We ran r2SCAN+rVV10 on a 2D form of monoclinic MnPS3 (manganese phosphorus trisulfide) [C2/m, no. 12] (number of layers: 1) (remark: not the ground state) and found that its mean distance to the nearest neighbour is 2.147 Å, its height between the outermost atoms is 3.241 Å and its lattice constant a is 6.052 Å.

When hexagonal TiCo6Si6 [P6/mmm, no. 191] is calculated with PET-OMat-S (machine-learned potential), the shear modulus (Hill average) is 129.8 GPa, the Young's modulus (Hill average) is 321.3 GPa, the elastic constant C11 is 354.0 GPa, the elastic constant C12 is 98.33 GPa, the elastic constant C13 is 117.5 GPa and the elastic constant C33 is 486.3 GPa.

When rhombohedral MgPbSSe [R3m, no. 160] is calculated with PET-OMat-S (machine-learned potential), the volume is 23.8 Å³ per atom.

When Nb2TiC3 [P-3m1] is calculated with DFT (PBE), the lattice constant a is 3.139 Å and the lattice constant c is 7.669 Å.

We ran SevenNet-0 (machine-learned potential) on an indium substitutional on magnesium (In_Mg) in monoclinic Mg2GaAl3O8 [C2/m, no. 12] (1 out of 4) and found that its substitution energy is 5.39 eV.

We ran SevenNet-l3i5 (machine-learned potential) on neutral hydrogen in an interstitial position (H_i) in alpha-molybdenum disilicide (supercell of 27 atoms, under silicon-rich conditions) and found that its defect formation energy is 1.37 eV.

When Rb4Au7Sn2 [R-3m] is calculated with DFT (r2SCAN), the energy of formation is -0.40 eV per atom.

In the lab, CoSi (P213) shows a work function of 4.87 eV (polycrystal). When the (001) face of FeSi-type cobalt monosilicide (11.1 Å thick film) is calculated with rSCAN, the work function is 4.61 eV.

We ran DFT (r2SCAN) on a germanium substitutional on silicon (Ge_Si) (next to 4 Si, 3 Ta and 1 Ti) in triclinic TiTaSi4 [P-1, no. 2] (1 out of 24) (remark: doubtful: it includes the strain energy of another functional's geometry) and found that its substitution energy is 0.47 eV.

We ran DFT (PBEsol) on the neutral arsenic vacancy (V_As) (site 1 of 3) in monoclinic Ga5As3Sb2 [Cm, no. 8] (supercell size: 30 atoms) and found that its theoretical gap between filled and empty levels is 0.000 eV.

When the (001) surface of rock-salt YbS [Fm-3m] (11.3 Å film) is calculated with DFT (r2SCAN), the work function is 2.47 eV.

When a neutral Al-on-In antisite in Al3InPAs3 [Pm] (32-atom cell, from the pure elements) is calculated with DFT (PBEsol), the defect formation energy is -0.66 eV.

We ran MACE-MPA-0 (machine-learned potential) on monoclinic indium tantalate and found that its shear modulus (Hill average) is 65.05 GPa, its Young's modulus (Hill average) is 172.4 GPa, its Poisson's ratio (Hill average) is 0.325, its longitudinal speed of sound in a polycrystal is 5.619 km/s, its transverse speed of sound in a polycrystal is 2.862 km/s and its elastic Debye temperature is 411.0 K.

We ran hybrid DFT (HSE06) on the (110) face of cubic RuGe [Pm-3m, no. 221] (12.7 Å thick film) (remark: doubtful: the k-mesh, or the interpolation on it, may be too coarse) and found that its work function is 4.97 eV.

We ran r2SCAN+rVV10 on the (001) face of rock-salt yttrium bismuthide [Fm-3m, no. 225] (19.0 Å thick film) and found that its density of states within about 0.2 eV of the Fermi level is 0.087 states/eV per atom.

When S substituting for As in Al5P4As [R3m] (1 in 4) is calculated with DFT (LDA), the lattice constant a is 3.869 Å, the lattice constant c is 47.19 Å, the mean distance from the doped site to its 4 nearest neighbours is 2.413 Å and the change in volume per atom is -1.040 %.

We ran SevenNet-0 (machine-learned potential) on the (110) surface of FeNi3ZnAl3 [P4mm] (8.3 Å film) and found that its surface energy is 1.42 J/m².

We ran DFT (PBE) on the (11-20) face of trigonal HgZnS2 [P3m1, no. 156] (7.9 Å thick film) (remark: doubtful: it includes the strain energy of another functional's geometry) and found that its surface energy is 0.23 J/m².

When a neutral native cobalt interstitial (Co_i) in tetragonal CoNi2S4 [I41/amd, no. 141] (supercell size: 28 atoms) is calculated with DFT (PBEsol), the largest shift of a host atom is 0.278 Å.

We ran DFT (r2SCAN) on substitutional arsenic (As_Ge) in diamond-cubic germanium [Fd-3m, no. 227] (dopant: As, 3.12%) and found that its density of states within about 0.4 eV of the Fermi level is 0.178 states/eV per atom.

We ran PET-OMAD-S+D3(BJ) (machine-learned potential) on monoclinic BiSbTe3 [C2/m, no. 12] and found that its volume is 30.6 Å³ per atom.

When monoclinic Ga4SeS3 [Cm, no. 8] is calculated with PBEsol+D3, the theoretical smallest direct gap is 1.293 eV.

When SnSi5C6 [Pm] is calculated with LAK, the theoretical band gap is 1.60 eV.

When monoclinic GaBAsN [Cm, no. 8] is calculated with DFT (LDA) (remark: doubtful: it includes the strain energy of another functional's geometry), the energy of mixing from GaBN2 and GaBAs2 in the P3m1 structure is 38.28 meV/atom.

As measured, Na3Bi (bilayer (two triple layers), (001) oriented, P63/mmc) has a band gap of 0.41 eV (few layers, film, 2 layers, 5 K, scanning tunnelling spectroscopy). When hexagonal Na3Bi [P63/mmc] is calculated with hybrid DFT (HSE06), the theoretical band gap is 0.00 eV.

When WTiMo2Te8 [Pmm2] is calculated with rev-vdW-DF2, the lattice constant a is 3.569 Å, the lattice constant b is 13.81 Å and the lattice constant c is 6.216 Å.

When hexagonal Tl3Pb [P63/mmc, no. 194] is calculated with rev-vdW-DF2, the density of states within about 0.2 eV of the Fermi level is 0.479 states/eV per atom.

We ran DFT (PBE) on the (11-20) face of rhombohedral ScAlO3 (scandium aluminate) [R3c, no. 161] (5.1 Å thick film) and found that its ionization potential is 6.57 eV.

We ran DFT (PBEsol) on a sulfur substitutional on nitrogen (S_N) (next to 4 Ga) in trigonal Ga2AlN3 [P3m1, no. 156] (+4.5% equibiaxial strain in (0001) ∥ cubic {111}, replacing 1 in every 12) and found that its lattice constant a is 3.294 Å, its lattice constant c is 7.766 Å, its mean distance from the doped site to its 4 nearest neighbours is 2.306 Å and its change in volume per atom is 2.416 %.

When a neutral Sc vacancy (site 2 of 2) in YSc2Al2N5 [R3m] (40-atom cell) is calculated with DFT (PBEsol), the mean outward shift of the defect site's first shell of neighbours is 0.106 Å and the largest shift of a host atom is 0.134 Å.

When the (0001) face of hexagonal Pd3Zn [P63/mmc, no. 194] (6.8 Å thick film) is calculated with PW91, the density of states within about 0.2 eV of the Fermi level is 1.125 states/eV per atom.

We ran DFT (PBEsol) on the (001) face of orthorhombic RhCo2 [Immm, no. 71] (3.8 Å thick film) and found that its surface energy is 2.71 J/m².